With SCAN, we obtain for SrCu2Ge2 in I4/mmm (fixed LaCu2Ge2 cell) a theoretical band gap of 0.00 eV.
Calculations on willemite-II Si3N4 in I-43d (+3% strain along the [001] axis, no transverse cell relaxation) with HSE06@PBE yield a theoretical band gap of 5.37 eV. As measured, unstrained Si3N4 (amorphous) has a band gap of 5.0 eV (approximate value).
Calculations on YScInN3 in I4mm with revPBE yield a theoretical band gap of 0.71 eV.
Calculations on a nanosheet of MoSeTe with PBE yield a theoretical band gap of 1.28 eV.
Calculations on InBSb2 in P-4m2 ((100) plane strained biaxially by +2%) with PBE+D4 yield a theoretical band gap of 0.00 eV.
With PBE, we obtain for Ge3SiO8 in C2/m a theoretical band gap of 1.95 eV.
With PBE, we obtain for W2MoVS8 in Pmm2 a theoretical band gap of 0.00 eV.
Calculations on demicheleite-(Cl) (BiSCl) in Pnma with PBE+D3(BJ) yield a theoretical band gap of 1.79 eV. When it is measured, the band gap is 1.9 eV (powder).
With RPBE, we obtain for HfO2 in P-3m1 a theoretical band gap of 4.55 eV. In the lab, HfO2 (phase not stated) shows a band gap of 6.0 eV (gate dielectric).
With PBE+U, we obtain for TiPO4 in Cmcm (+1% biaxial strain in the (010) plane, other dimensions held) a theoretical band gap of 0.00 eV.
Calculations on a sheet of InSe with PBEsol yield a theoretical band gap of 1.73 eV.
With PBEsol, we obtain for Al7P4As3 in Cm a theoretical band gap of 1.31 eV.